With DFT-HSE06, we obtain for LaCo2Sn2B in P4/mmm (remark: without LO-TO splitting) a highest zone-center phonon frequency of 468 cm⁻¹.
Calculations on magnesium zinc oxide (Mg4ZnO5) in Immm (under an applied pressure of 8 GPa) with PET-OMAD-S (machine-learned potential) yield a volume of 9.0 Å³ per atom.
With DFT-PBEsol, we obtain for Tl2At3 in I41/amd a volume of 39.4 Å³ per atom.
With DFT-PBEsol, we obtain for YZrPSe in R3m an elastic constant C13 of 78.68 GPa, an elastic constant C33 of 184.2 GPa, an elastic constant C44 of 80.36 GPa, a Drude plasma energy (mean over directions) of 2.291 eV, a Drude plasma energy (in the basal plane) of 2.571 eV and a Drude plasma energy (along c) of 1.591 eV.
Calculations on zirconium nitride (Zr4N) in Pm-3m with DFT-PBEsol (remark: without LO-TO splitting) yield a highest zone-center phonon frequency of 494 cm⁻¹.
Calculations on barium calcium selenide (Ba2CaSe3) in P-3m1 with PET-OMAD-S (machine-learned potential) yield a formation energy of -2.01 eV per atom.
With DFT-r2SCAN, we obtain for sodium aluminum sulfide (NaAlS2) in C2/c a formation energy of -1.41 eV per atom.
Calculations on Y2InS in R-3m with DFT-r2SCAN (remark: doubtful) yield a mean Fermi velocity of 4.697 10⁵ m/s.
With DFT-HSE06, we obtain for In4Ga3N3As4 in R3m a calculated band gap of 0.00 eV.
Calculations on V4GePN2 in P-6m2 with DFT-r2SCAN yield a density of states within about 0.2 eV of the Fermi level of 0.670 states/eV per atom.
Calculations on TaZn intermetallic in P4/mmm with DFT-PBEsol yield a resistivity at 300 K of 10.8 μΩ cm.
With vdW-DF3-opt2, we obtain for zirconium nickel arsenide (ZrNi2As2) in P-3m1 a calculated band gap of 0.00 eV.
Calculations on Fe6In5Pb in Immm with PET-OMat-S (machine-learned potential) yield a transverse speed of sound in a polycrystal of 2.056 km/s and an elastic Debye temperature of 258.7 K.
With OFR2, we obtain for SrPtBi2 intermetallic in Cmmm a formation energy of -0.61 eV per atom.
With DFT-r2SCAN, we obtain for CsHS in R3m a volume of 31.1 Å³ per atom.
Calculations on BaCuGa3 intermetallic in I4mm (at the lattice parameters of BaCuSn3) with DFT (LDA) yield a density of states within about 0.2 eV of the Fermi level of 0.561 states/eV per atom.
Calculations on rubidium magnesium chloride (Rb2MgCl4) in I4/mmm with MACE-MPA-0 (machine-learned potential) yield a formation energy of -2.05 eV per atom.
With PBEsol+DMFT, we obtain for nickel copper telluride (NiCuTe) in P4/nmm a largest lasting moment of a d shell in the paramagnet of 0.070 μB, a largest instantaneous moment of a d shell of 0.934 μB and a mass enhancement of the quasiparticles of 1.244.
With DFT-r2SCAN, we obtain for magnesium zinc oxide (MgZnO2) in P4/mmm (uniaxial [110] strain of -0.5%) an energy relative to the unstrained cell of 0.163 meV/atom and a uniaxial stress, positive in tension of -1.042 GPa.
With PBEsol+D3, we obtain for Mg4TeSe3 in P63mc (remark: doubtful: it includes the strain energy of another functional's geometry) a formation energy of -1.13 eV per atom.
Calculations on tantalum vanadium sulfide (TaVS5) in P-1 with DFT (LDA) yield a density of states within about 0.4 eV of the Fermi level of 0.515 states/eV per atom.
When unstrained Au (Fm-3m) is measured, the plasma energy is 9.02 eV (Drude fit to measurements, epsilon infinity taken as 1) and the plasma energy is 8.6 eV (Drude model). Calculations on Au (uniaxial [001] strain of +3%, laterally clamped) with r²SCAN+SOC yield a density of states within about 0.2 eV of the Fermi level of 0.287 states/eV per atom, a mean Fermi velocity of 13.45 10⁵ m/s, a Drude plasma energy (mean over directions) of 8.790 eV, a Drude plasma energy (in the basal plane) of 8.789 eV, a Drude plasma energy (along c) of 8.791 eV and a resistivity times mean free path, ρλ (mean over directions) of 8.641 10⁻¹⁶ Ω m².
Calculations on Nb2TaMo3 intermetallic in P4mm with TM yield a volume of 16.6 Å³ per atom.
With DFT-HSE06, we obtain for Al3Co2 in P-3m1 a volume of 13.2 Å³ per atom.
Calculations on cesium silver cerium chloride (CsAg2CeCl6) in R3 with DFT-PBEsol yield a bulk modulus of 28 GPa.
With r²SCANh, we obtain for GeSi7 in P3m1 a calculated smallest direct gap of 1.674 eV.
With TM, we obtain for Ca2AsP7 in P1 a volume of 23.1 Å³ per atom.
With TASK, we obtain for potassium strontium arsenide (KSrAs) in F-43m (remark: doubtful) a mean electron effective mass of 0.83 electron masses.
In the lab, GaAl2N3 (alloy, P63mc) shows a band gap of 4.87 eV (film, optical transmittance and reflectance). With DFT-PBEsol, we obtain for gallium aluminum nitride (GaAl2N3) in P-3m1 (shear strain of +3.6% between the [0001] and [1-100] directions) a calculated band gap of 2.51 eV.
Calculations on AgNi2Ga intermetallic in P4/mmm (at the lattice parameters of PdNi2Ga) with DFT-r2SCAN yield a mean distance to the nearest neighbour of 2.580 Å and a mean distance from the Ag site to its 12 nearest neighbours of 2.595 Å.
With DFT-HSE06, we obtain for Au6BSn2 in Fm-3m a formation energy of 0.18 eV per atom.
In experiments on unstrained SiO2 (P42/mnm), the highest zone-centre phonon is 966.2 cm⁻¹ (Raman). Calculations on SiO2 in P6322 (+1.6% uniaxial strain along [0001]) with AM05 (remark: without LO-TO splitting) yield a highest zone-center phonon frequency of 1202 cm⁻¹.